Simulation summary

At the DFT (r2SCAN) level, Ni6In2SnSb in P-6m2 shows a lattice constant a of 4.157 Å, a lattice constant c of 10.30 Å, a density of 8.862 g/cm³ and a mean distance to the nearest neighbour of 2.480 Å. According to DFT (r2SCAN), CaPdSn2 in Cmcm has a lattice constant a of 4.447 Å, a lattice constant b of 11.20 Å, a lattice constant c of 7.487 Å, a density of 6.842 g/cm³, a mean distance to the nearest neighbour of 2.853 Å and a shortest distance from Ca to its first shell of neighbours of 3.057 Å. In experiments on it, a = 4.427, b = 11.138, c = 7.456 Å (X-ray diffraction, on the paper's own axes). At the DFT (r2SCAN) level, ordered Hf0.25Zr0.75O2 in P1, No. 1 shows a lattice constant a of 5.059 Å, a lattice constant b of 5.084 Å, a lattice constant c of 5.271 Å, a density of 7.107 g/cm³, a mean distance to the nearest neighbour of 2.066 Å and a shortest distance from O to its first shell of neighbours of 2.027 Å. At the DFT (r2SCAN) level, CaCu4As2 in R-3m shows a lattice constant a of 4.123 Å, a lattice constant c of 22.67 Å, a density of 6.627 g/cm³, a mean distance to the nearest neighbour of 2.520 Å, a shortest distance from As to its first shell of neighbours of 2.437 Å and a longest distance from As to its first shell of neighbours of 2.441 Å. According to hybrid DFT (HSE06), CsPZn in P-6m2, No. 187 has a lattice constant a of 4.129 Å, a lattice constant c of 5.824 Å, a density of 4.428 g/cm³, a mean distance to the nearest neighbour of 2.844 Å, a shortest distance from Cs to its first shell of neighbours of 3.763 Å and a longest distance from Cs to its first shell of neighbours of 4.129 Å. According to r²SCAN+D3(BJ), Hf2Zr2NbS10 in P3m1 (-0.5% biaxial strain in the (0001) plane) has a lattice constant a of 3.575 Å, a lattice constant c of 29.30 Å, a density of 4.881 g/cm³, a mean distance to the nearest neighbour of 2.529 Å, a shortest distance from Zr to its first shell of neighbours of 2.542 Å and a longest distance from Zr to its first shell of neighbours of 2.543 Å. According to DFT (r2SCAN), HfNi4S4 in I-42m (-0.5% biaxial strain in the (110) plane) has a lattice constant a of 5.332 Å, a lattice constant c of 10.36 Å, a density of 6.105 g/cm³, a mean distance to the nearest neighbour of 2.215 Å, a shortest distance from Hf to its first shell of neighbours of 2.387 Å and a longest distance from Hf to its first shell of neighbours of 2.666 Å. According to DFT (r2SCAN), IrRu5 in Cmmm (at 9 GPa) has a lattice constant a of 3.770 Å, a lattice constant b of 11.30 Å, a lattice constant c of 3.768 Å, a density of 14.43 g/cm³, a mean distance to the nearest neighbour of 2.654 Å and a shortest distance from Ru to its first shell of neighbours of 2.649 Å. At the r²SCAN+D3(BJ) level, C3H3N3S3 in P-1, No. 2 (pressure: 1 GPa) (remark: doubtful: two programs disagree under rVV10) shows a lattice constant a of 6.810 Å. As measured, C3H3N3S3 (P-1) has a = 6.969, b = 8.807, c = 11.356 Å (single crystal, 173 K, single-crystal X-ray diffraction, on the paper's own axes). According to r²SCAN+D3(BJ), ordered HfS1.5Te0.5 in C2/m, No. 12 has a lattice constant a of 25.25 Å, a lattice constant b of 3.705 Å, a lattice constant c of 6.392 Å, a density of 6.584 g/cm³, a mean distance to the nearest neighbour of 2.585 Å and a β of the conventional cell of 101.5 °. At the hybrid DFT (HSE06) level, Ba2Br2MgS2 in I4/mmm, No. 139 shows a lattice constant a of 4.962 Å, a lattice constant c of 16.67 Å, a density of 4.232 g/cm³, a mean distance to the nearest neighbour of 2.826 Å, a shortest distance from Mg to its first shell of neighbours of 2.481 Å and a longest distance from Mg to its first shell of neighbours of 2.481 Å. At the DFT (r2SCAN) level, Ag2Co4MoTi in P-4m2, No. 115 shows a lattice constant a of 3.625 Å, a lattice constant c of 7.881 Å, a density of 9.546 g/cm³ and a mean distance to the nearest neighbour of 2.567 Å. According to r²SCAN+D3(BJ), S2Se4TaTi2 in P3m1, No. 156 has a lattice constant a of 3.415 Å, a lattice constant c of 19.39 Å, a density of 5.568 g/cm³ and a mean distance to the nearest neighbour of 2.530 Å. At the hybrid DFT (HSE06) level, Ba2O4Si in P21/m, No. 11 shows a lattice constant a of 5.838 Å, a lattice constant b of 5.724 Å, a lattice constant c of 7.781 Å, a density of 4.812 g/cm³, a mean distance to the nearest neighbour of 1.924 Å and a β of the conventional cell of 103.3 °. As measured, Ba2O4Si (Pnma) has a density of 5.48 g/cm³ (Eu2+-activated phosphor). At the DFT (r2SCAN) level, AlCdRh4TiZn in P4mm, No. 99 (+1% strain applied along the [001] axis) shows a lattice constant a of 4.289 Å, a lattice constant c of 12.49 Å, a density of 9.599 g/cm³, a mean distance to the nearest neighbour of 2.634 Å, a shortest distance from Ti to its first shell of neighbours of 2.623 Å and a longest distance from Ti to its first shell of neighbours of 3.238 Å. At the DFT (r2SCAN) level, Cd2MgO4Sn in Imm2, No. 44 (pressure: 5 GPa) shows a lattice constant a of 5.613 Å, a lattice constant b of 5.756 Å, a lattice constant c of 7.044 Å, a density of 6.301 g/cm³, a mean distance to the nearest neighbour of 2.076 Å and a shortest distance from Mg to its first shell of neighbours of 1.994 Å.